r²SCAN predicts that a neutral V_Rh center in cubic MgRh2Si in Fm-3m (32 atoms per supercell) has a DOS within ~0.4 eV of EF of 0.293 states/eV per atom.
r²SCAN+rVV10 predicts that monoclinic SrS2(010) surface in C2/c (film 11.2 angstroms in thickness) has a surface energy σ of 0.91 J/m².
r²SCAN gives the (001) surface of Sc3Ga2N5 in Immm (7.7 Å film) an E_vac − E_CBM of 2.79 eV.
GGA-PBEsol gives triclinic HfZr2Fe4Co5 in P1 an E_f of -0.27 eV/atom.
GGA-PBEsol predicts that O substituting for N in Ga4NAs2Sb in I-42m (1 in 4) has an energy of substitution of -1.44 eV.
v2-sregTM gives a 2D form of monoclinic MnSnSe4 in C2/m (2 ML) (remark: doubtful) a vacuum work function of 5.83 eV.
HSE gives tetragonal Sc5PdNi4(110) surface in P4/mmm (film 8.9 angstroms in thickness) a theoretical VBM–CBM gap of 0.00 eV.
r²SCAN gives a neutral Ti_W center in rhombohedral HfWTi3C5 in R3m (40 atoms per supercell) a DOS within ~0.4 eV of EF of 0.217 states/eV per atom.
GGA-PBEsol gives a Nb_V center (10-fold site) in orthorhombic VNi in Pnma (1/16 substitution) an energy of substitution of 0.10 eV.
HSE gives AlB2-type TiB2 in P6/mmm a DOS within ~0.4 eV of EF of 0.109 states/eV per atom.
r²SCAN+D4 gives orthorhombic Cu2SiSe3(100) surface in Cmc2_1 (film 5.7 angstroms in thickness) (remark: doubtful: it includes the strain energy of another functional's geometry) a surface energy σ of 0.36 J/m².
revTPSS predicts that the (010) surface of Pb6Se5Te in C2/m (6.5 Å film) has a vacuum work function of 4.28 eV.
GGA-PBEsol predicts that orthorhombic CaTi2N3 in Immm has a lowest zone-center optical phonon frequency (negative if imaginary) of 137.8 1/cm.
r²SCAN predicts that orthorhombic ScZrGe4(010) surface in Amm2 (film 3.8 angstroms in thickness) has a surface energy σ of 1.38 J/m².
GGA-PBEsol gives cubic Y2CoZn(110) surface in Fm-3m (film 12.0 angstroms in thickness) a vacuum work function of 3.32 eV.
GGA-PBEsol predicts that monoclinic Ag2PdF4 in P2_1/c has a V/N of 14.1 Å^3/atom.
r²SCAN gives Ta4CoAl in P4/mcc an E_f of -0.20 eV/atom.
r²SCAN gives Mn2FeCo5Ni12 in Pm a magnetic moment per atom of 1.41 μB/atom.
vdW-DF2 gives a Se_P center (4-fold site) in trigonal Sr3Ag2Zn2P4 in P-3m1 (1/16 substitution) a DOS within ~0.4 eV of EF of 0.108 states/eV per atom.
HSE predicts that trigonal Sr2Ca4La(11-20) surface in P3m1 (film 9.7 angstroms in thickness) has a theoretical VBM–CBM gap of 0.00 eV.
DFT-LDA gives a Pb_Al center (next to 1 In and 3 Se) in trigonal InGa2AlSe4 in P3m1 (1/6 substitution) (remark: doubtful) a total spin magnetic moment of the cell of 0.008 μB and a largest local spin magnetic moment μ_spin of 0.002 μB.
r²SCAN gives Rb2PdH4 in P42/mnm a V/N of 21.0 Å^3/atom. When Rb2PdH4 (P42/mnm) is measured, the volume is 20.60 Å³/atom (diffraction).
TASK gives monoclinic Ta2NiSi2(001) surface in C2/m (film 8.0 angstroms in thickness) a vacuum work function of 3.69 eV.
rev-vdW-DF2 predicts that tetragonal BaPt2Al2(100) surface in P4/nmm (film 11.1 angstroms in thickness) (remark: doubtful: it includes the strain energy of another functional's geometry) has a surface energy σ of 1.00 J/m².